We ran HSE06 on C51O in R3 and found that its average volume per atom is 5.6 Å3/atom.

When Mg15Hf16RuN32 in P-4m2 is calculated with r2SCANh, the average volume per atom is 11.0 Å3/atom.

When InTaO3 in C2/c (no spin) is calculated with r2SCAN, the average volume per atom is 14.9 Å3/atom.

When TiInB in P-6m2 is calculated with r2SCAN, the average volume per atom is 14.8 Å3/atom.

We ran r2SCAN on ordered Ge0.5Si0.5Se2 in I-4 and found that its average volume per atom is 54.1 Å3/atom.

When CrIr3 in P63/mmc is calculated with r2SCAN, the average volume per atom is 13.7 Å3/atom.

When MgAu2SnO4 in C2/c is calculated with HSE06, the average volume per atom is 13.4 Å3/atom.

We ran r2SCAN+rVV10 on Cs4Ag2VAsTe8 in P-1 and found that its average volume per atom is 38.5 Å3/atom.

Experimentally, CdTe (F-43m) has a volume of 34.01 Å³/atom (diffraction). We ran r2SCAN+rVV10 on zinc-blende CdTe and found that its average volume per atom is 34.8 Å3/atom.

We ran r2SCAN on Rb2Sr2GeNb2O10 in Ccce and found that its average volume per atom is 13.9 Å3/atom.

We ran r2SCAN+U on SrV6O15 in P1 and found that its average volume per atom is 12.2 Å3/atom.

We ran HSE06 on Li2CaZrF8 in P-1 and found that its average volume per atom is 13.2 Å3/atom.

When Ca4SnAs4 in P21 is calculated with r2SCAN, the average volume per atom is 26.6 Å3/atom.

When TaC (Fm-3m) is measured, the volume is 11.04 Å³/atom (diffraction). When rock-salt TaC (no spin) is calculated with r2SCAN, the average volume per atom is 11.1 Å3/atom.

When Lu(NH2)3 in R-3c is calculated with HSE06, the average volume per atom is 8.8 Å3/atom.

When Na3Ba4AgTe3SeF4 in Cm is calculated with r2SCAN+rVV10, the average volume per atom is 25.6 Å3/atom.